Simulation summary

- TaS2 (tantalum disulfide) (Pa-3): HSE06+D3(BJ) volume 17.8 Å³/atom [lab value: TaS2 (Fmm2): volume 35.06 Å³/atom (diffraction)]
- PdRaCl6 (R-3m): PET-MAD-S 1.6 (machine-learned potential) elastic constant C44 13.59 GPa, Poisson's ratio (Hill average) 0.306, longitudinal speed of sound in a polycrystal 2.915 km/s, transverse speed of sound in a polycrystal 1.540 km/s, elastic Debye temperature 170.7 K
- Mo2VS4 (C2/m), uniaxial [001] strain of +2.4%: SevenNet-l3i5 (machine-learned potential) energy relative to the unstrained cell 3.694 meV/atom, uniaxial stress, positive in tension 3.054 GPa
- alpha-lead dioxide, uniaxial [001] strain of -1.6%: optPBE-vdW volume 14.4 Å³/atom [lab value: unstrained PbO2 (Pbcn): volume 13.49 Å³/atom (diffraction)]
- OsU2C2 (I4/mmm), (001) in-plane biaxial strain of +2.4%: r²SCAN (remark: doubtful) lowest optical phonon at the zone centre (negative if imaginary) 86.22 cm⁻¹
- MoTa7 (R-3m): HSE06 density of states within about 0.2 eV of the Fermi level 0.842 states/eV per atom
- C4H5BrN2O (P-1), at 2 GPa: r2SCAN+rVV10 volume 9.5 Å³/atom [lab value: C4H5BrN2O (P-1) at ambient pressure: volume 11.53 Å³/atom (293 K, diffraction)]
- SnPbS2 (P4/mmm): BEEF-vdW formation energy -0.56 eV/atom
- C6H8N2O2Te (P21/c): LDA calculated smallest direct gap 1.446 eV
- CuRuSi2 (P4/mmm): r²SCAN density of states within about 0.4 eV of the Fermi level 0.370 states/eV per atom
- SrVF6 (Fm-3m): r²SCAN volume 19.2 Å³/atom
- Ga5Ni2RhRu2 (R-3m): PBEsol calculated band gap 0.00 eV